DFT results

Co4Rh in I4/m by DFT (r2SCAN) -> min. optical phonon freq. at Γ (imag. as negative) 174.5 cm⁻¹
Al2As6BGa3 in P3m1, -0.8% (0001) biaxial strain by DFT-PBEsol -> energy difference ΔE with respect to the unstrained lattice 1.420 meV per atom, avg. in-plane stress (+ = tension) -1.360 GPa
HfO8P2Sr in C2/m by hybrid DFT (HSE06) -> calculated band gap 6.63 eV
bcc Cr by DFT-PBEsol -> largest normal-mode wavenumber at the simulation cell's Brillouin-zone center 303.6 cm⁻¹, isotropic Poisson ratio (VRH) 0.295, longitudinal sound velocity vl (polycrystalline) 7.746 km s⁻¹, S-wave velocity of the polycrystalline material 4.180 km s⁻¹, Debye temperature from elastic constants 622.5 K; vs expt.: Poisson's ratio = 0.21 (bcc), longitudinal speed of sound = 6.65 km/s (isotropic), transverse speed of sound = 3980 m/s (A2 (bcc), 323 K), Debye temperature = 610 K
SrAuCuGe2 in I-4m2, +1.5% biaxial strain in the (001) plane by DFT-PBEsol -> lattice parameter along the a axis 4.404 angstrom, unit-cell parameter c 10.23 angstrom, mass per unit volume 8.256 g cm⁻³, nearest-neighbor distance averaged over all atoms 2.705 angstrom, distance from strontium to the closest atom in its first coordination shell 3.361 angstrom, longest center-to-vertex distance in the Sr coordination polyhedron 3.375 angstrom
In2N5Sc2Y in R3m by PET-OMAD-S+D3(BJ) (machine-learned potential) -> bulk modulus K 187 GPa
Na2PS4Tl in I-42m by MACE-MPA-0 (machine-learned potential) -> min. optical phonon freq. at Γ (imag. as negative) 23.53 cm⁻¹
BaMg in Fd-3m by DFT (LDA) -> electronic density of states near the Fermi level (within about 0.2 eV) 0.299 states/eV per atom
Mo3S4Te4Ti in P3m1 by rVV10 -> electronic density of states near the Fermi level (within about 0.4 eV) 0.400 states/eV per atom, Hill-averaged shear modulus GH 21.11 GPa, Young's modulus (Voigt–Reuss–Hill average) 54.70 GPa, c11 117.3 GPa, c12 46.20 GPa, c13 17.10 GPa
GeHf3O8 in Pmmm by DFT (r2SCAN) (remark: doubtful: two programs disagree under PBEsol) -> static dielectric constant 26.4
KSnAs in P3m1 by vdW-DF -> effective mass of electrons 0.19 m₀
AlCoLa in C2/m by DFT-PBEsol (remark: doubtful) -> free-carrier plasma energy averaged over all directions 2.961 eV
CuMg2Ni in P4/mmm by rMS-RPBEl -> formation energy from the elements -0.08 eV/atom
GaMn2Si in P4/mmm, keeping the Mn2AlSi lattice by DFT (r2SCAN) (remark: doubtful: the cells may be in different spin or electronic states, so their differences needn't come from the stated change; without LO-TO splitting) -> top zone-centre optical mode 317 cm⁻¹
CaMgSi in F-43m by DD-r2SCANH -> calculated band gap 1.19 eV; vs expt.: CaMgSi (Pnma): band gap = 0.26 eV (photoemission)
Al3Os4Si in P4/mmm, keeping the Fe4Al3Si lattice by DFT (LDA) -> electronic density of states near the Fermi level (within about 0.2 eV) 0.438 states/eV per atom
Mo2SbSn3 in Fmm2 by hybrid DFT (HSE06) -> min. optical phonon freq. at Γ (imag. as negative) 114.1 cm⁻¹
PdNi2Al in P4/mmm, -1.5% uniaxial strain along [001], other dimensions held by hybrid DFT (HSE06) -> min. optical phonon freq. at Γ (imag. as negative) 158.8 cm⁻¹
AgCu2Pt in Cmmm by DFT-PBEsol -> electronic density of states near the Fermi level (within about 0.2 eV) 0.317 states/eV per atom, avg. Fermi velocity vF 7.170 10⁵ m/s, Hill-averaged shear modulus GH 58.26 GPa, Young's modulus (Voigt–Reuss–Hill average) 158.1 GPa, free-carrier plasma energy averaged over all directions 6.274 eV, ⟨ρλ⟩ (orientational average) 10.64 10⁻¹⁶ Ω m²
Al2Cd2GeN6Si in P1 by SevenNet-l3i5 (machine-learned potential) -> formation energy from the elements -0.68 eV/atom
AsBr2Ca3Cl in P4/mmm by DFT (r2SCAN) -> formation energy from the elements -2.19 eV/atom
Al2InLi3Y6 in Immm by vdW-DF2 (remark: doubtful: it includes the strain energy of another functional's geometry) -> formation energy from the elements -0.25 eV/atom
h-BN in P63/mmc, started as P63/mmc by hybrid DFT (HSE06) -> calculated minimum direct band gap 5.955 eV; vs expt.: BN (hexagonal (h-BN), P63/mmc): smallest direct gap = 6.4 eV (film, 300 K, photocurrent spectroscopy)
HgMg2MnTe4 in P3m1 by SevenNet-0+D3(BJ) (machine-learned potential) (remark: not the ground state) -> bulk modulus K 37 GPa
Pt3S8Sn in C2/m by r2SCAN+D3(BJ)-ATM -> formation energy from the elements -0.55 eV/atom
O3Sn2 in C2/m, -1% (001) biaxial strain by DFT (LDA) -> calculated minimum direct band gap 1.255 eV
AlClS in C2/m by r2SCAN+D3(BJ) -> calculated band gap 4.37 eV
Cu2I4Zn in I-42m, +2% strain along the [100] axis, no transverse cell relaxation by DFT-PBEsol -> min. optical phonon freq. at Γ (imag. as negative) 49.72 cm⁻¹, mean high-frequency relative permittivity 5.738, directionally averaged long-wavelength refractive index 2.395
Pt2ScZn in P4/mmm by hybrid DFT (HSE06) -> cell volume per atom 16.0 Å³ per atom
InGaS2 in P21/m by DFT-PBEsol (remark: doubtful) -> static dielectric constant 15.4
F2I2PdRb2 in Pmm2 by DFT (r2SCAN) -> cell volume per atom 31.4 Å³ per atom
LiCu2PSe4 in I-42m by hybrid DFT (HSE06) -> formation energy from the elements -0.48 eV/atom